rhombohedral YNbC<sub>2</sub> in R-3m, #166, neutral Vac<sub>Y</sub> defect, 28-atom cell by GGA-PBE => average outward displacement of the defect's nearest neighbors 0.068 Å, maximum atomic displacement in the host lattice 0.080 Å
LaYO3 in P3m1, (11-20) surface, 7.6 Å film by GGA-PBEsol => IP 4.2 eV
tetragonal RhCo<sub>2</sub>Pt<sub>3</sub>(101) surface in P4/mmm, #123, 10.6 Å film by PET-OMat-S (machine-learned potential) => γ<sub>surf</sub> 2.1 J/m²
WTe2 in R3m by GGA-PBE (remark: doubtful: it includes the strain energy of another functional's geometry) => formation energy per atom -0.1 eV atom⁻¹; vs experiment: WTe2 (Pmn21): formation enthalpy -38 kJ/mol (single crystal, 298.15 K, fluorine combustion calorimetry)
cubic copper (Cu) in Fm-3m, #225 by GGA-PBE => unit-cell parameter a 3.636 Å; vs experiment: a = 3.61 Å (fcc, 298 K)
rhombohedral SiSn in R3m, #160 by GGA-PBE => electronic density of states near the Fermi level (within about 0.4 eV) 0.131 states/eV per atom
rhombohedral LaAlSe<sub>3</sub> in R3c, #161 by GGA-PBE => formation energy per atom -1.3 eV atom⁻¹
hexagonal Rh<sub>3</sub>Al in P6<sub>3</sub>/mmc, #194 by r²SCAN => unit-cell parameter a 5.405 Å, unit-cell edge length c 4.333 Å, crystal density 10.17 g/cc, mean nearest-neighbor separation 2.666 Å, minimum distance between any two atoms 2.666 Å; vs experiment: Rh3Al (phase not stated): density 10.089 g/cm³ (X-ray)
rhombohedral Mo<sub>3</sub>CP<sub>2</sub> in R32, #155, B<sub>C</sub> defect, 1 in 4 by GGA-PBE => electronic density of states near the Fermi level (within about 0.4 eV) 0.415 states/eV per atom
trigonal InGaN<sub>2</sub> in P3m1, #156 by GGA-PBEsol => computed E<sub>g</sub> 0.3 eV; vs experiment: In0.5Ga0.5N (alloy, wurtzite, P63mc): band gap 1.75 eV (film, 295 K, optical absorption)
CoAs in Pnma, (010) surface, 7.0 Å film by r²SCAN+rVV10 (remark: doubtful) => electron work function 5.1 eV
tungsten disulfide (WS<sub>2</sub>), As<sub>S</sub> defect in a sheet, 1 in 24 by DFT-LDA (remark: doubtful) => electron work function 6.1 eV
Ni2GeSi in P21/m, (001) surface, 5.8 Å film by DFT-LDA => electron work function 4.6 eV
monoclinic HfPtSe<sub>4</sub> in P2/m, #10 by PBE+D3(BJ) => unit-cell parameter a 5.892 Å, lattice constant b 3.740 Å, unit-cell edge length c 6.104 Å, crystal density 8.518 g/cc, mean nearest-neighbor separation 2.574 Å, average nearest-neighbor distance around Hf (CN = 6) 2.663 Å
tetragonal SrZn<sub>2</sub>Ag(110) surface in P4/mmm, #123, 4.9 Å film by RPBE (remark: doubtful: it includes the strain energy of another functional's geometry) => γ<sub>surf</sub> 0.2 J/m²
willemite-II Si3N4 in I-43d by GGA-PBEsol => Vickers hardness (empirical model) 22.00 GPa, isotropic aggregate V<sub>P</sub> 11.46 km s⁻¹, speed of sound (shear waves, polycrystal) 6.485 km s⁻¹, Debye temperature derived from elastic moduli 1010 K; vs experiment: Si3N4 (phase not stated): Knoop hardness 1720 kgf/mm², or 16.87 GPa, longitudinal speed of sound 11 km/s, transverse speed of sound 6.3 km/s, Debye temperature 1248 K
diamond-cubic germanium(001) surface, 8.6 Å film, hydrogen-capped by GGA-PBE => IP 4.9 eV
rhombohedral Ge<sub>3</sub>Si<sub>3</sub>N<sub>8</sub> in R3, #146, neutral Si<sub>Ge</sub> defect, 28-atom cell, from the pure elements by LAK (remark: doubtful: it includes the strain energy of another functional's geometry) => defect formation enthalpy ΔH<sub>f</sub> -2.8 eV
orthorhombic calcium diantimonide (CaSb<sub>2</sub>) in Cmcm, #63, (100) surface plane, 11.4 Å film by GGA-PBEsol => electronic density of states near the Fermi level (within about 0.2 eV) 0.469 states/eV per atom
triclinic HfTiSi<sub>4</sub> in P-1, #2, Nb<sub>Hf</sub> defect, 1 in 6 by GGA-PBE => ΔE<sub>sub</sub> 0.4 eV
cubic palladium (Pd) in Fm-3m, #225, (111) surface plane, 17.9 Å film by revPBE (remark: doubtful: it includes the strain energy of another functional's geometry) => γ<sub>surf</sub> 1.3 J/m²; vs experiment: Pd (fcc, Fm-3m): mean surface energy 2.1 J/m²
tetragonal HfGeSn<sub>2</sub>O<sub>8</sub> in I-4m2, #119 by GGA-PBEsol => formation energy per atom -1.8 eV atom⁻¹
hexagonal mercury (Hg) in P6/mmm, #191, (11-20) surface plane, 8.4 Å film by GGA-PBEsol (remark: doubtful) => electronic density of states near the Fermi level (within about 0.2 eV) 0.143 states/eV per atom
orthorhombic Co<sub>3</sub>Pd(100) surface in Imm2, #44, 7.7 Å film by r²SCAN (remark: doubtful: it includes the strain energy of another functional's geometry) => γ<sub>surf</sub> 2.0 J/m²
hexagonal SnSi<sub>3</sub> in P-6m2, #187, neutral Vac<sub>Sn</sub> defect, 32-atom cell, Si-rich by DFT-LDA => defect formation enthalpy ΔH<sub>f</sub> 2.2 eV
trigonal silver gallium oxide (AgGaO<sub>2</sub>) in P3m1, #156, (11-20) surface plane, 9.3 Å film by MACE-MPA-0 (machine-learned potential) (remark: doubtful: the cells may differ in a second way, such as a distortion that only some of them made, so their differences needn't come from the stated change) => γ<sub>surf</sub> -0.4 J/m²
trigonal PbSiC<sub>2</sub> in P3m1, #156, neutral Vac<sub>Si</sub> defect (site 1 of 2), 32-atom cell by GGA-PBEsol => average outward displacement of the defect's nearest neighbors 0.225 Å, maximum atomic displacement in the host lattice 0.388 Å
La3Sc in Pm-3m by MACE-MPA-0 (machine-learned potential) => volume per atom 34 Å³/atom
β-germanium nitride in P6<sub>3</sub>/m, #176 by HSE06@PBE => computed maximum bandgap in the neighbourhood of the Fermi energy 3.430 eV, computed E<sub>LUMO</sub> − E<sub>HOMO</sub> 3.430 eV
rhombohedral Al<sub>2</sub>NP(11-20) surface in R3m, #160, 3.5 Å film by GGA-PBEsol => mean nearest-neighbor separation 1.927 Å, film thickness (nucleus to nucleus) 2.656 Å, minimum distance between any two atoms 1.802 Å
rhombohedral Hg<sub>2</sub>STe in R3m, #160 by PET-MAD-S 1.6 (machine-learned potential) => volume per atom 31 Å³/atom
monoclinic Cs<sub>2</sub>HfS<sub>3</sub>(010) surface in P2<sub>1</sub>/m, #11, 5.8 Å film by GGA-PBEsol => IP 4.2 eV